[WC] InCuAg2 [P3m1], at 12 GPa: volume = 16 Å³/atom
[DFT (PBEsol)] Mn2PbCl6 [P-31m], -2% uniaxial strain along [0001]: largest spin moment on one atom = 4.401 μB, magnetocrystalline anisotropy (positive for an easy axis) = -0.038 meV/atom, magnetocrystalline anisotropy per volume (positive for an easy axis) = -0.249 MJ/m³, orbital moment of the most magnetic element = 0.005 μB, energy relative to the unstrained cell = 0.934 meV/atom, uniaxial stress, positive in tension = -0.545 GPa
[r2SCAN+D3(BJ)] beta-oxygen (remark: doubtful): volume = 18 Å³/atom
[PBEsol+D3] HgMgGe2P4 [I-4]: hole mass (harmonic mean over directions) = 0.259 m_e
[HSE06+BSE] calcium fluoride (CaF2) [P63/mmc], at 8 GPa: binding energy of the lowest direct exciton = 1.079 eV, energy of the lowest bright exciton = 7.570 eV, refractive index at 589 nm with excitons = 1.638; vs measured: CaF2 (Fm-3m) at ambient pressure: exciton binding energy = 1 eV (single crystal, from exciton peak to conduction band bottom, spectra accuracy about 0.6 eV, X-ray emission/quantum yield spectra); CaF2 (fluorite, Fm-3m) at ambient pressure: refractive index = 1.4339 (at 589 nm)
[DFT (PBEsol)] Cd4HgSe2Te3 [R3m], on the lattice of HgZn4Se2Te3 (remark: doubtful: the gap is so narrow that the bands may be crossed or inverted): calculated band gap = 0.1 eV
[DFT (PBEsol)] Nb3CrAl2B2 [P3m1], on the lattice of Nb3CrAl2C2: density of states within about 0.2 eV of the Fermi level = 0.444 states/eV per atom, shear modulus (Hill average) = 120.5 GPa, Young's modulus (Hill average) = 301.0 GPa, elastic constant C11 = 343.2 GPa, elastic constant C12 = 119.3 GPa, elastic constant C13 = 142.5 GPa
[r2SCAN+D3(BJ)-ATM] Ge2C3 [Imma]: energy of formation = 0.6 eV/atom
[PET-OMAD-S (machine-learned potential)] W2NbTaSi4C8 [Cm]: lowest optical phonon at the zone centre (negative if imaginary) = 80.96 cm⁻¹
[MVS] Mg2Ti2Ir2InAl [P-4m2]: hole mass (harmonic mean over directions) = 0.682 m_e, median energy of the optical transitions = 2.798 eV
[HSE03] GaIn2Mg3Ba3 [P-62m], +1% biaxial strain in the (11-20) plane: volume = 33 Å³/atom
[r2SCAN meta-GGA] Bi3CuAuCo [P-3m1]: lattice constant a = 4.338 Å, lattice constant c = 16.07 Å, density = 12.01 g/cm³, mean distance to the nearest neighbour = 2.695 Å, shortest distance from Co to its first shell of neighbours = 2.541 Å, longest distance from Co to its first shell of neighbours = 2.771 Å
[GLLB-SC] ordered CuI0.75Cl0.25 [P-43m], -1.5% biaxial strain in the (001) plane: hole mass (harmonic mean over directions) = 0.503 m_e
[HSE06+D3] C2N2O [Cmce]: onset of strong absorption (10 per μm) = 8.166 eV, reflectance at 589 nm = 3.824 %, refractive index at 589 nm = 1.486, extinction coefficient at 589 nm = 0.000, refractive index at 193 nm = 1.690, extinction coefficient at 193 nm = 0.001
[r2SCAN+D3(BJ)] arsenic monoselenide (AsSe) [P21/c], at 6 GPa: volume = 22 Å³/atom; vs measured: AsSe (P21/c) at ambient pressure: volume = 26.63 Å³/atom (diffraction)
[GW (G0W0@r2SCAN)] ZnPb2S2Se [Cmc21], -1% biaxial strain in the (001) plane: calculated band gap = 1.5 eV
[non-SCC DFTB+LJ (tight binding)] rhombohedral boron nitride, at 3 GPa (remark: doubtful): hole mass (harmonic mean over directions) = 0.944 m_e
[HSE06 hybrid DFT] ordered CaS0.25Se0.75 [R-3m]: calculated smallest direct gap = 4.011 eV
[DFT (PBEsol)] CoRh2Sb [I4/mmm]: energy of formation = -0.2 eV/atom
[r2SCAN+rVV10] Sn3TiS7Te [P3m1], +2.4% uniaxial strain along [11-20] (remark: doubtful: the average over energy may be far from the value at the Fermi level itself, and can even change the other way): density of states within about 0.4 eV of the Fermi level = 0.273 states/eV per atom
[DFT-LDA] Sn3Pd [Cmce], +1% biaxial strain in the (001) plane, other dimensions held: density of states within about 0.4 eV of the Fermi level = 0.390 states/eV per atom
[DFT (PBEsol)] InLaGeN2O2 [P3m1], on the lattice of LaYGeN2O2: elastic constant C11 = 94.46 GPa, elastic constant C12 = 92.17 GPa, elastic constant C13 = 70.08 GPa, elastic constant C33 = 193.9 GPa, elastic constant C44 = -1.57 GPa
[rev-vdW-DF2] B1 cadmium oxide: bulk modulus = 136 GPa; vs measured: bulk modulus = 148 GPa (monteponite, isothermal)
[DFT-LDA] manganese dioxide (MnO2) [Pnnm], +1.5% biaxial strain in the (001) plane, other dimensions held: density of states within about 0.2 eV of the Fermi level = 0.263 states/eV per atom, largest spin moment on one atom = 2.611 μB; vs measured: unstrained MnO2 (P42/mnm): ordered moment = 2.34 μB (for Mn)